{"formula": "CuPt-ordered In₂PAs", "sg": "#160", "xc": "DFT (PBEsol)", "remark": "doubtful", "elastic stiffness c44 [GPa]": 24.85, "Poisson's ratio from the Hill-averaged bulk and shear moduli": 0.295, "HV (empirical estimate) [GPa]": 4.198, "isotropic aggregate VP [km/s]": 4.290, "transverse wave speed cT in a polycrystalline solid [km/s]": 2.313, "ΘD (elastic) [K]": 256.9}
{"formula": "CdHgSe₂", "sg": "#160", "xc": "Stillinger-Weber (force field)", "elastic stiffness c44 [GPa]": 22.25, "Poisson's ratio from the Hill-averaged bulk and shear moduli": 0.298, "isotropic aggregate VP [km/s]": 3.492, "transverse wave speed cT in a polycrystalline solid [km/s]": 1.874, "ΘD (elastic) [K]": 205.4}
{"formula": "VBO3", "sg": "R-3c", "case": "on the lattice of AlBO3", "xc": "MACE-MPA-0 (machine-learned potential)", "elastic stiffness c44 [GPa]": 92.69, "Poisson's ratio from the Hill-averaged bulk and shear moduli": 0.378, "isotropic aggregate VP [km/s]": 10.23, "transverse wave speed cT in a polycrystalline solid [km/s]": 4.538, "ΘD (elastic) [K]": 754.6}
{"formula": "CsCl-type YAu", "xc": "DFT (PBEsol)", "elastic stiffness c44 [GPa]": 37.76, "m.p. [K]": 1792, "Poisson's ratio from the Hill-averaged bulk and shear moduli": 0.335, "isotropic aggregate VP [km/s]": 3.670, "transverse wave speed cT in a polycrystalline solid [km/s]": 1.830, "ΘD (elastic) [K]": 216.9, "lab value": "melting point = 1873 K (B2)"}
{"formula": "Sb₂Te₃", "sg": "#166", "xc": "DFT-LDA", "elastic stiffness c44 [GPa]": 42.78, "Poisson's ratio from the Hill-averaged bulk and shear moduli": 0.249}
{"formula": "Ru", "sg": "#225", "xc": "LAK", "elastic stiffness c44 [GPa]": 219.2, "Poisson's ratio from the Hill-averaged bulk and shear moduli": 0.254, "isotropic aggregate VP [km/s]": 6.484, "transverse wave speed cT in a polycrystalline solid [km/s]": 3.725, "ΘD (elastic) [K]": 509.3, "lab value": "Ru (hcp, P63/mmc): Poisson's ratio = 0.25, longitudinal speed of sound = 6530 m/s (293 K), transverse speed of sound = 3740 m/s, or 3.74 km/s; Ru (hexagonal, P63/mmc): Debye temperature = 600 K (approximate)"}
{"formula": "TaNbCN", "sg": "P3m1", "xc": "PET-MAD-S 1.6 (machine-learned potential)", "elastic stiffness c44 [GPa]": 161.3, "Poisson's ratio from the Hill-averaged bulk and shear moduli": 0.240, "isotropic aggregate VP [km/s]": 6.575, "transverse wave speed cT in a polycrystalline solid [km/s]": 3.847, "ΘD (elastic) [K]": 572.8}
{"formula": "MgZn₄Se₅", "sg": "#160", "xc": "SevenNet-l3i5 (machine-learned potential)", "elastic stiffness c44 [GPa]": 15.52}
{"formula": "CaMgBiF", "sg": "#129", "xc": "PET-MAD-S 1.6 (machine-learned potential)", "elastic stiffness c44 [GPa]": 21.83, "Poisson's ratio from the Hill-averaged bulk and shear moduli": 0.286, "isotropic aggregate VP [km/s]": 3.802, "transverse wave speed cT in a polycrystalline solid [km/s]": 2.082, "ΘD (elastic) [K]": 245.4}
{"formula": "ScLaBiTiO₆", "sg": "#146", "xc": "CHGNet 0.3.0 (machine-learned potential)", "elastic stiffness c44 [GPa]": 35.15, "Poisson's ratio from the Hill-averaged bulk and shear moduli": 0.337, "isotropic aggregate VP [km/s]": 4.542, "transverse wave speed cT in a polycrystalline solid [km/s]": 2.254, "ΘD (elastic) [K]": 316.5}
{"formula": "fcc Cu", "xc": "DFT (PBE)", "elastic stiffness c44 [GPa]": 78.35, "Poisson's ratio from the Hill-averaged bulk and shear moduli": 0.339, "isotropic aggregate VP [km/s]": 4.843, "transverse wave speed cT in a polycrystalline solid [km/s]": 2.393, "ΘD (elastic) [K]": 349.4, "lab value": "C44 = 75.4 GPa (at room temperature, by averaging published measurements, on single crystals), Poisson's ratio = 0.35 (298 K), longitudinal speed of sound = 4.76 km/s (polycrystal, 295 K), transverse speed of sound = 2325 m/s, or 2.325 km/s (fcc), Debye temperature = 315 K (fcc)"}
{"formula": "wurtzite HgTe", "sg": "#186", "xc": "PET-OMAD-S (machine-learned potential)", "elastic stiffness c44 [GPa]": 8.92, "Poisson's ratio from the Hill-averaged bulk and shear moduli": 0.379, "isotropic aggregate VP [km/s]": 2.546, "transverse wave speed cT in a polycrystalline solid [km/s]": 1.125, "ΘD (elastic) [K]": 116.0, "lab value": "HgTe (F-43m): Poisson's ratio = 0.344 (isotropic average of measured elastic constants), longitudinal speed of sound = 2.76 km/s (298 K), Debye temperature = 141 K (from elastic constants, from ultrasonic elastic constants)"}